{"compound": "In2 Ta1 Ti3", "space_group": "No. 123", "system": "under 10 GPa", "method": "hybrid DFT (HSE06)", "computed band gap [eV]": 0.00}
{"compound": "MoSSe", "space_group": "Cm", "method": "rev-vdW-DF2", "computed band gap [eV]": 0.86, "experiment": "MoSSe (P3m1): band gap = 1.96 eV (film, 1 layer, 13 K, scanning tunnelling spectroscopy)"}
{"compound": "Ba3 La1", "space_group": "No. 25", "method": "hybrid DFT (HSE06)", "computed band gap [eV]": 0.00}
{"compound": "Ga1 Re3", "space_group": "No. 225", "method": "PBEsol+SOC", "computed band gap [eV]": 0.00}
{"compound": "Ge1 Hf2", "space_group": "No. 140", "system": "-3% biaxial strain parallel to (001), zero out-of-plane strain", "method": "hybrid DFT (HSE06)", "computed band gap [eV]": 0.00, "experiment": "unstrained Ge1 Hf2 (I4/mcm): band gap = 0 eV (metallic, no gap)"}
{"compound": "Br1 Cl4 I1 Rb2 Th1", "space_group": "No. 8", "system": "at the lattice parameters of Cs2ThCl4IBr", "method": "hybrid DFT (HSE06)", "computed band gap [eV]": 5.46}
{"compound": "Ag2 Cd1 Se1 Si1 Te3", "space_group": "No. 8", "system": "(100) biaxial strain, ε = -1.2%", "method": "HISS", "computed band gap [eV]": 1.56}
{"compound": "F3 Sc1", "space_group": "No. 221", "method": "HISS", "computed band gap [eV]": 10.08}